Calculated properties

Within r2SCAN, LiOCN in R3m is found to have a formation energy from the elements of -1.07 eV per atom.

Within r2SCAN+D4, rhombohedral YOF is found to have a formation energy from the elements of -4.25 eV per atom. Experiment gives it a formation enthalpy of -1235 kJ/mol, or -4.266 eV/atom (powder, 298 K, oxide melt drop solution calorimetry).

Within r2SCAN, hexagonal NdTa3S6 in P6322 is found to have a formation energy from the elements of -1.56 eV per atom.

monoclinic CuNbF6 in C2/m was studied in r2SCAN, where its formation energy from the elements equals -2.81 eV per atom.

Within r2SCAN, monoclinic LaCuSe2 in P21/c is found to have a formation energy from the elements of -1.55 eV per atom.

CdSc2S4 in Fd-3m was studied in r2SCAN, where its formation energy from the elements equals -1.82 eV per atom.

Within r2SCAN+D4, tetragonal ZnSbO2Br in P4mm is found to have a formation energy from the elements of -1.35 eV per atom.

Within r2SCAN+rVV10, Ba2OTe in P4/nmm is found to have a formation energy from the elements of -2.52 eV per atom.

Within r2SCAN, Lu2Te3 in R-3 is found to have a formation energy from the elements of -1.55 eV per atom.

Within r2SCAN+rVV10, rhombohedral LiSnBr3 in R3c is found to have a formation energy from the elements of -1.17 eV per atom.

Within PBE, rhombohedral CsTh3Sb4 in R-3m is found to have a formation energy from the elements of -0.79 eV per atom.

rhombohedral LiCuTa2S4 in R-3m was studied in r2SCAN, where its formation energy from the elements equals -1.16 eV per atom.

tetragonal ZrSn2O6 in P42/mnm was studied in r2SCAN, where its formation energy from the elements equals -2.45 eV per atom.

tetragonal LaMgSnSb in P4/nmm was studied in r2SCAN+rVV10, where its formation energy from the elements equals -0.80 eV per atom.

orthorhombic Ba2PdF6 in Cmce was studied in r2SCAN+rVV10, where its formation energy from the elements equals -3.30 eV per atom.

cubic LiPd2Bi in Fm-3m was studied in r2SCAN, where its formation energy from the elements equals -0.42 eV per atom.